compound & symmetry & case & experimental value & theory & remark & result \\
\hline
2H-LiNbS2 & P63/mmc & at 8 GPa & - & GW (G0W0 from PBE) & - & calculated smallest direct gap 1.984 eV \\
Ag2Cu2SeTe & P4mm & - & - & hybrid DFT (HSE06) & - & calculated band gap 0.0 eV \\
zb-MnAs & - & - & MnAs (hexagonal, P63/mmc): formation enthalpy -57 kJ/mol (298 K) & DFT (r2SCAN) & - & formation energy -0.2 eV/atom \\
CdHgZnTe3 & Imm2 & - & - & SevenNet-l3i5 (machine-learned potential) & - & formation energy -0.4 eV/atom \\
TaCoAl & Cmmm & under 3 GPa & - & DFT-PBEsol & - & density of states within about 0.2 eV of the Fermi level 0.775 states/eV per atom \\
Sc2In3AlN6 & Fmmm & +1.5% [010]/[001] shear strain & - & DFT (r2SCAN) & doubtful: the k-points may have missed a band edge, or a crossing of bands & hole mass (harmonic mean over directions) 0.591 m_e \\
SnS2 & I4/m & under uniaxial strain of +0.75% in the [001] direction & - & DFT-PBEsol & doubtful: the gap is so narrow that the bands may be inverted & hole mass (harmonic mean over directions) 0.721 m_e \\
rhombohedral Bi2Se3 & - & (0001)-plane biaxial strain: +1% & unstrained Bi2Se3 (R-3m): volume 28.38 Å³/atom (diffraction) & optB88-vdW & - & volume 31 Å³/atom \\